rhombohedral PtCo3SnS2 (R-3m), uniaxial [0001] strain of +0.8%; DFT-PBEsol (remark: doubtful); mean density of states in a window of roughly ±0.2 eV centred on EF 0.820 states/eV per atom; spin polarization P close to the Fermi level -7.02 %
Cu5AuSn2 (Amm2); revTPSS; atomic volume 15 Å^3/atom
bcc W, ε_biax = -1% in the (001) plane; SCAN; mean density of states in a window of roughly ±0.2 eV centred on EF 0.410 states/eV per atom; ⟨vF⟩ 8.887 10⁵ m/s
tetragonal KLaTi2O6 (P4/mmm); HSE03; calculated smallest valence-to-conduction band gap at the same k-point 3.261 eV
cubic ScGe2TaS6 (Fm-3m); DFT-PBEsol (remark: doubtful: it includes the strain energy of another functional's geometry); formation energy -0.4 eV atom⁻¹
Ca2MgZn3O6 (R3); DFT-PBE; ρ_calc 3.926 g cm⁻³; mean nearest-neighbour distance 2.028 Å; cell parameter a 6.017 Å; cell parameter along the c axis 16.05 Å; average nearest-neighbor distance at the 4-coordinate Ca site 2.233 Å
beta-Lu2Si2O7, using the In2Si2O7 cell parameters; DFT-PBE; electron effective mass 0.46 m_0
tetragonal Pb2BiTaO6 (P4/mmm), P = 6 GPa; DFT-PBEsol; mean density of states in a window of roughly ±0.2 eV centred on EF 0.185 states/eV per atom
hexagonal Ru5Co (P-6m2), using the Ru5Ir cell parameters; DFT-PBEsol; spin polarization P close to the Fermi level -4.27 %
cubic Na3OI (Pm-3m), ε_biax = -1.2% in the (001) plane; HSE06@PBE; calculated electronic band gap 3.5 eV
tetragonal PdNiGeSi (P4mm), ε_biax = +1.6% in the (100) plane; DFT-PBEsol; cell parameter along the c axis 5.009 Å; ρ_calc 8.190 g cm⁻³; mean nearest-neighbour distance 2.386 Å; smallest first-neighbour distance of germanium 2.377 Å; longest Ge–X distance (X = first-shell neighbor) 2.814 Å; strain component in the direction normal to (100) -2.863 %
α-WO3 (P4/nmm), ε_biax = +0.75% in the (001) plane; DFT-PBEsol; strain component in the direction normal to (001) -0.592 %
cubic Li3In (Fm-3m); PW91; K0 25 GPa
TiMoSe4 (P-3m1); LDA (VWN); mean density of states in a window of roughly ±0.2 eV centred on EF 0.395 states/eV per atom
WC-type TaC (P-6m2); PET-MAD-S 1.6 (machine-learned potential); atomic volume 12 Å^3/atom; vs measured: TaC (Fm-3m): volume = 11.04 Å³/atom (diffraction)
orthorhombic ordered Mg0.5Zn0.5O (Pmn21), uniaxial [001] strain of -1.6%; DFT-PBE; min. optical phonon freq. at Γ (imag. as negative) 76.80 cm-1
hexagonal TaInS2 (P-6m2); DFT-PBEsol; cell parameter a 3.274 Å; cell parameter along the c axis 8.703 Å; ρ_calc 7.397 g cm⁻³; mean nearest-neighbour distance 2.536 Å; smallest first-neighbour distance of indium 2.790 Å; longest In–X distance (X = first-shell neighbor) 2.790 Å
tetragonal NaYO2 (I41/amd), using the NaLuO2 cell parameters; DFT-PBE; min. optical phonon freq. at Γ (imag. as negative) 89.65 cm-1
trigonal CaMg2As2 (P-3m1), ε_biax = -0.8% in the (0001) plane; DFT-PBEsol; calculated electronic band gap 1.2 eV
Ti3SiO8 (C2/m); DFT-PBE; smallest first-neighbour distance of titanium 1.923 Å; longest Ti–X distance (X = first-shell neighbor) 2.006 Å
trigonal ScIn2YN4 (P3m1); DFT-PBEsol; calculated electronic band gap 0.8 eV
orthorhombic PdAuSn8 (C222), uniaxial [010] strain of -3%; MACE-MPA-0 (machine-learned potential); atomic volume 25 Å^3/atom
hexagonal CaIn2 (P63/mmc), ε_biax = +2.4% in the (0001) plane; DFT (LDA); mean density of states in a window of roughly ±0.2 eV centred on EF 0.205 states/eV per atom; energy relative to the unstrained structure 11.36 meV atom⁻¹; half-trace of the in-plane stress tensor (compression negative) 2.876 GPa
TiVO4 (I-4m2), +1.2% uniaxial strain along [001]; PET-OMat-S (machine-learned potential); atomic volume 12 Å^3/atom
rhombohedral ordered In0.5Al1.5O3 (R3), +2.4% biaxial strain in (0001), no Poisson relaxation; HSE06@PBE; calculated electronic band gap 5.0 eV
tetragonal LaNi2Sn2 (I4/mmm); rVV10; atomic volume 22 Å^3/atom
monoclinic AlCu (P21/m); DFT-PBEsol; atomic volume 13 Å^3/atom; vs measured: AlCu (C2/m): volume = 14.03 Å³/atom (diffraction)
Zr2InC MAX phase (P63/mmc), -3% uniaxial strain along [0001], other dimensions held; WC; mean density of states in a window of roughly ±0.2 eV centred on EF 0.306 states/eV per atom
rhombohedral PbSnSb2 (R3m); PET-OMAD-S+D3(BJ) (machine-learned potential) (remark: without LO-TO splitting); highest Γ-point phonon frequency 193 cm-1
rhombohedral ordered In0.8Al0.2P (R3m), using the In4AlAs5 cell parameters; optB88-vdW (remark: doubtful: the gap is so narrow that the bands may be crossed or inverted); calculated electronic band gap 0.1 eV; vs measured: In0.8Al0.2P (P63mc): band gap = 1.8 eV (nanostructure, 300 K, broad cathodoluminescence peak assigned to the shell)
tetragonal NiMn (P4/mmm), using the PtMn cell parameters; MACE-MPA-0 (machine-learned potential) (remark: doubtful: it relaxed to a cell whose proportions differ from the given one's by over 8%); ω_max(Γ) of the simulation cell 206.6 cm-1
α-quartz SiO2 (P3121), +2% biaxial strain in (0001), no Poisson relaxation; DFT-PBE (remark: without LO-TO splitting); highest Γ-point phonon frequency 1144 cm-1; vs measured: unstrained SiO2 (P3221): highest zone-centre phonon = 1157 cm⁻¹ (1.5 K, infrared reflectivity fit)